DFT results

tetragonal Zr₅GaCd₂ (I4/mcm) was studied in GGA-PBEsol, where its average volume per atom equals 20.6 Å3/atom.
rhombohedral CrNiCo₄Al₂ (R3̄m) was studied in HSE (remark: doubtful), where its average volume per atom equals 12.6 Å3/atom.
orthorhombic Ti₂Mn₂Ir₂GaSi (C222) (spins parallel) was studied in GGA-PBEsol, where its average volume per atom equals 12.9 Å3/atom.
monoclinic NbSTe (Cm) (at 1.5 GPa) was studied in rVV10, where its average volume per atom equals 23.5 Å3/atom.
Within r²SCAN, tetragonal BaCu₂P₂ (P4/nmm) (+3% biaxial strain in the (001) plane) is found to have an average volume per atom of 18.9 Å3/atom.
Within r²SCAN, monoclinic TiMo₂Si₃Ge₃ (C2) (-1.2% uniaxial strain along [010]) is found to have an average volume per atom of 14.3 Å3/atom.
cubic TiPdCuIn (F4̄3m) was studied in LAK, where its average volume per atom equals 16.6 Å3/atom.
tetragonal Ba₂RuFeO₆ (I4/mmm) was studied in PET-OMat-S (machine-learned potential), where its average volume per atom equals 13.3 Å3/atom.
Sr2TiSnO6 (Pmm2) was studied in r²SCAN, where its average volume per atom equals 12.7 Å3/atom.
Within LDA, tetragonal TiMnSe₈ (P422) is found to have an average volume per atom of 20.2 Å3/atom.
monoclinic TlInCl₆ (C2) (-1.2% biaxial strain in the (001) plane) was studied in HSE06+D3, where its average volume per atom equals 28.2 Å3/atom.
monoclinic ordered MgS₀.₂₅Se₀.₅Te₀.₂₅ (C2) was studied in SevenNet-l3i5 (machine-learned potential), where its average volume per atom equals 27.5 Å3/atom.
Within HSE, rhombohedral GaAl₆Sb₄As₃ (R3m) (-1.5% biaxial strain in the (0001) plane) is found to have an average volume per atom of 25.9 Å3/atom.
Within GGA-PBEsol, orthorhombic Cr₃B₄ (Immm) (-1.6% uniaxial strain along [001]) is found to have an average volume per atom of 7.7 Å3/atom. Experimentally, unstrained Cr3B4 (Immm) has a volume of 8.20 Å³/atom (diffraction).
Within SevenNet-l3i5 (machine-learned potential), CuHgAlSe3 (Cm) is found to have an average volume per atom of 24.8 Å3/atom.
Within LDA, tetragonal BaCa₂NP (P4/mmm) (at 1.5 GPa) is found to have an average volume per atom of 22.7 Å3/atom.
Within rev-vdW-DF2, trigonal TaNbVN₃ (P3m1) (+1.5% biaxial strain in the (0001) plane) is found to have an average volume per atom of 10.4 Å3/atom.
Within GGA-PBEsol, tetragonal Pt₃Ni₅ (I4̄m2) is found to have an average volume per atom of 12.3 Å3/atom.
Within GGA-PBEsol, orthorhombic In₂ZnN (Cmcm) (-3% uniaxial strain along [100]) is found to have an average volume per atom of 16.4 Å3/atom.
cubic CoIr₃ (Pm3̄m) (-1.2% biaxial strain in the (001) plane) was studied in PET-OMAD-S (machine-learned potential), where its average volume per atom equals 13.0 Å3/atom.
monoclinic La₂Si₂O₇ (C2/m) was studied in SCAN+rVV10, where its average volume per atom equals 14.5 Å3/atom. Measurements on La2Si2O7 (P-1) find a volume of 13.17 Å³/atom (diffraction).
Within r²SCAN, monoclinic In₂ZrBr₂I₄ (C2/m) is found to have an average volume per atom of 38.8 Å3/atom.
tetragonal Ca₅Bi₂O₂ (P4/mmm) was studied in GGA-PBEsol, where its average volume per atom equals 23.6 Å3/atom.
monoclinic Ca₂LuRuO₆ (C2/m) was studied in HSE, where its average volume per atom equals 12.6 Å3/atom.
tetragonal BaCu₂InS₄ (I4̄2m) was studied in vdW-DF3-opt1, where its average volume per atom equals 21.7 Å3/atom.
Within GGA-PBEsol, rhombohedral In₄NAs₂Sb (R3m) (-1% uniaxial strain along [0001]) is found to have an average volume per atom of 26.1 Å3/atom.
Within r2SCAN+D3(BJ)-ATM, monoclinic C₅H₅ClISb (P2₁/m) is found to have an average volume per atom of 17.6 Å3/atom.
Within GGA-PBEsol, cubic VF₃Cl (Pm3̄m) is found to have an average volume per atom of 12.0 Å3/atom.
monoclinic La₃Al₂In₄ (C2/m) was studied in GGA-PBEsol, where its average volume per atom equals 25.8 Å3/atom.
Al3In3Se2S4 (P1) was studied in PET-OMAD-S (machine-learned potential), where its average volume per atom equals 20.9 Å3/atom.
Cd3Hg3S2Te4 (P3m1) was studied in PET-MAD-S 1.6 (machine-learned potential), where its average volume per atom equals 32.0 Å3/atom.
Within PET-OMat-S (machine-learned potential), LaPtGa2 (Cmmm) (-3% biaxial strain in the (010) plane) is found to have an average volume per atom of 20.9 Å3/atom.